Simulation summary

Task: estimate the PET-OMat-S (machine-learned potential) result for GdAg2In in Fm-3m.
Answer: V/N 21.9 Å³/atom
In experiments on GdAg2In (Fm-3m), the volume is 21.12 Å³/atom (diffraction).

Q: What does SevenNet-0 (machine-learned potential) give for Ag₈CuIn₃ in No. 156?
A: The V/N is 19.5 Å³/atom.

Task: estimate the MACE-MPA-0 (machine-learned potential) result for CoNi in No. 166 (at p = 9 GPa).
Answer: V/N 10.6 Å³/atom

Task: estimate the PET-MAD-S 1.6 (machine-learned potential) result for Ga₄NP₂As in No. 25.
Answer: V/N 18.2 Å³/atom

Task: estimate the TM result for ZrAg₃ in No. 221.
Answer: V/N 18.6 Å³/atom

Q: What does DFT (r2SCAN) give for VAu₆Ni in No. 123?
A: The V/N is 16.5 Å³/atom.

Q: What does DFT-PBEsol give for KIn₆ in No. 221?
A: The V/N is 46.1 Å³/atom.

Task: estimate the DFT-PBEsol result for NaRuBiSbO₆ in No. 146.
Answer: V/N 13.2 Å³/atom

Q: What does PET-MAD-S 1.6 (machine-learned potential) give for Ca₄SSe₃ in No. 166?
A: The V/N is 25.5 Å³/atom.

Q: What does SevenNet-0 (machine-learned potential) give for Li₃LuBi₂ in No. 164?
A: The V/N is 22.4 Å³/atom.

Q: What does PET-OMat-S (machine-learned potential) give for FeZnSn₂O₆ in No. 146?
A: The V/N is 12.1 Å³/atom.

Task: estimate the hybrid DFT (HSE06) result for TiNiCu₂ in No. 11 ((001) in-plane biaxial strain of +0.5%).
Answer: V/N 12.7 Å³/atom

Task: estimate the PET-OMat-S (machine-learned potential) result for WMoRuCo₅ in No. 1.
Answer: V/N 12.0 Å³/atom

Task: estimate the PET-MAD-S 1.6 (machine-learned potential) result for BeGePSb in No. 9.
Answer: V/N 21.1 Å³/atom

Q: What does DFT (r2SCAN) give for CdSn₄Se₅ in No. 87 (at p = 4.5 GPa)?
A: The V/N is 24.7 Å³/atom.

Q: What does EAM (force field) give for PtAg₃Cu₄ in No. 25 ((100) in-plane biaxial strain of +1%)?
A: The V/N is 14.4 Å³/atom.

Task: estimate the HSE06+D3 result for C₅H₅Cl₃Hf in No. 11 (at p = 1.5 GPa).
Answer: V/N 13.8 Å³/atom

Q: What does DFT-PBEsol give for KGdTe₂ in No. 166 ([1-100] axis strained uniaxially by +0.5%)?
A: The V/N is 34.9 Å³/atom.
Experiment gives unstrained KGdTe2 (R-3m) a volume of 35.66 Å³/atom (diffraction).

Q: What does PET-OMAD-S (machine-learned potential) give for Ca₃RhCu in No. 11?
A: The V/N is 23.8 Å³/atom.

Q: What does DFT-PBEsol give for MgCu₅S₃Te₃ in No. 156?
A: The V/N is 20.9 Å³/atom.

Task: estimate the DFT-PBEsol result for CaAg₂Ga₃ in No. 191.
Answer: V/N 18.8 Å³/atom

Q: What does DFT-PBEsol give for BaAu4Se3 in Cmcm?
A: The V/N is 23.0 Å³/atom.

Task: estimate the DFT (r2SCAN) result for L10 CoPt.
Answer: V/N 13.4 Å³/atom
In experiments on CoPt (P4/mmm), the volume is 13.34 Å³/atom (diffraction).

Q: What does DFT (LDA) give for Cu₂NiO₂ in No. 15 (moments aligned in the same direction)?
A: The V/N is 11.1 Å³/atom.

Q: What does MACE-MPA-0 (machine-learned potential) give for Mg₃La₄Sn in No. 166?
A: The V/N is 30.8 Å³/atom.

Q: What does hybrid DFT (HSE06) give for Ba₃GaAlSn₂ in No. 44?
A: The V/N is 35.5 Å³/atom.

Q: What does DFT (r2SCAN) give for TiFe4In in F-43m (remark: doubtful)?
A: The V/N is 13.8 Å³/atom.

Q: What does DFT (r2SCAN) give for CaBe2Ge2-type YIr₂Si₂ ([001] axis strained uniaxially by -1.2%)?
A: The V/N is 16.6 Å³/atom.
As measured, unstrained YIr2Si2 (P4/nmm) has a volume of 16.12 Å³/atom (293 K, diffraction).

Task: estimate the DFT-PBEsol result for Pt₂PdTeSe₅ in No. 8.
Answer: V/N 20.5 Å³/atom

Q: What does PET-OMat-S (machine-learned potential) give for ZrTaGa₄ in No. 191?
A: The V/N is 17.2 Å³/atom.

Task: estimate the DFT-PBEsol result for Hf4ZrSnN8 in Amm2 (+1.2% uniaxial strain along [010]).
Answer: V/N 12.0 Å³/atom

Q: What does DFT-PBEsol give for Ag₂PtCu₄Al₃ in No. 156?
A: The V/N is 15.5 Å³/atom.